Simulation summary

Compound; Symmetry; Case; Method; Remark; Result; experiment
ferroelectric tin thiohypodiphosphate; -; -; optB88-vdW; -; "a 6.630 angstrom; lattice parameter b 7.512 angstrom; cell length c 11.401 angstrom; β 124.09 °"; a = 9.378, b = 7.488, c = 6.513 Å (ferroelectric monoclinic Pn, Pn setting, x-ray diffraction, on the paper's own axes)
Li2WO3(TeO3); P21/c; -; HSE06 hybrid DFT; -; formation energy -1.9 eV per atom; -
CuNb3O8; P21/c; -; r2SCAN+rVV10; -; volume per atom 11 A^3/atom; volume 11.67 Å³/atom (diffraction)
tetragonal lead titanate; P4mm; -; PBE0; -; "a 3.809 angstrom; cell length c 4.667 angstrom"; a = 3.9, c = 4.151 Å (diffraction)
lithium tetraborate (Li2B4O7); I41cd; on the r2SCAN+D4 structure; r2SCAN meta-GGA; -; optical dielectric constant 2.54; -
Th3P4-type La3S4; -; -; vdW-DF2; -; "C33 79.4 GPa; C44 17.5 GPa; C66 17.5 GPa"; -
yttrium hexaboride (YB6); Pm-3m; -; r2SCAN meta-GGA; -; a 4.089 angstrom; a = 4.102 Å (CaB6 type, polycrystal, prepared by borothermal method)
cubic SrTiO3; Pm-3m; -; r2SCAN+D4; -; formation energy -3.5 eV per atom; formation enthalpy -398.9 kcal/mol
spinel iron chromium sulfide; -; -; revTPSS; -; a 9.879 angstrom; a = 9.995 Å (spinel)
Ru2MnGe; Fm-3m; -; vdW-DF2; -; volume per atom 15 A^3/atom; -
mercurous fluoride (HgF); I4/mmm; -; r2SCAN+D3; -; calculated bandgap 1.7 eV; -
δ-yttrium sulfide; -; -; HSE06+D3; -; calculated bandgap 2.3 eV; band gap 2.58 eV (monoclinic)
calcium hexaboride (CaB6); Pm-3m; -; RPBE; -; bulk elastic modulus 143 GPa; bulk modulus 170 GPa (powder, synchrotron XRD in a diamond anvil cell at room temperature)
PbBiO2Cl; Cmcm; -; MS2; -; formation energy -1.3 eV per atom; -
Cr5Si3; I4/mcm; -; DFT (PBE); -; volume per atom 12 A^3/atom; volume 12.18 Å³/atom (diffraction)
tetragonal CsAuCl3 perovskite; I4/mmm; -; r2SCANh; -; calculated bandgap 1.4 eV; -
zincblende aluminum phosphide; F-43m; -; r2SCAN, Reuss's bound at 300 K; -; bulk elastic modulus 89 GPa; bulk modulus 95 GPa
LiEuPSe4; Ama2; -; r2SCAN meta-GGA; -; spin moment of europium 6.82 μB; -
rock-salt AgBr; Fm-3m; -; revPBE; -; optical dielectric constant 5.54; electronic permittivity 4.68 (used in low-temperature polaron analysis)
tetragonal barium tungstate; -; -; HSE06 hybrid DFT; -; highest Γ-point phonon frequency including LO-TO splitting 959 cm^-1; -
triclinic copper tungstate; -; -; MS2; -; formation energy -1.6 eV per atom; formation enthalpy -1.9088 eV/atom (298 K)
α-potassium lutetium tungstate; -; -; vdW-DF2; -; formation energy -2.9 eV per atom; -
monoclinic thallium gallium diselenide; C2/c; -; DFT (PBE); it relaxed far from the starting structure; formation energy -0.6 eV per atom; -
half-Heusler MnNiSb; F-43m; -; revPBE; -; formation energy -0.2 eV per atom; -
cubic spinel cadmium chromite; -; -; DFT (PBE); -; optical dielectric constant 6.15; electronic permittivity 4.6 (cubic spinel, single crystal, infrared reflectivity fit)
Tm2ZnS4; Pnma; on the r2SCAN structure; CAM-B3LYP; 4f levels left out; calculated minimum direct band gap 6.17 eV; band gap 3.6 eV (olivine type)
CuV2S4; Fd-3m; -; rVV10; -; "spin moment of copper 0.00 μB; spin moment of vanadium 1.17 μB"; -
calcium metagermanate perovskite; Pnma; -; HSEsol; -; "isotropic shear modulus 122 GPa; isotropic Young's modulus 309 GPa; Poisson coefficient ν in the isotropic approximation 0.260; C11 363 GPa; C12 138 GPa; C13 125 GPa"; shear modulus 109 GPa (perovskite, isotropic aggregate value)
gallium arsenide (GaAs); -; on the r2SCAN structure; CAM-B3LYP; -; calculated minimum direct band gap 3.49 eV; band gap 1.42 eV (zincblende, 300 K, spectroscopic ellipsometry)
potassium metavanadate (KVO3); Pbcm; -; r2SCAN0; -; "a 5.180 angstrom; lattice parameter b 10.647 angstrom; cell length c 5.619 angstrom"; a = 5.176, b = 10.794, c = 5.68 Å (diffraction, on the paper's own axes)
Cs2Hg6S7; P42nm; on the r2SCAN+rVV10 structure; evGW0; -; calculated minimum direct band gap 1.83 eV; band gap 1.63 eV (tetragonal)
cuprous chromite (CuCrO2); R-3m; -; revPBE; -; formation energy -1.3 eV per atom; formation enthalpy -670.8 kJ/mol (delafossite 3R, powder, 298 K, third-law analysis of literature emf data with measured heat capacity)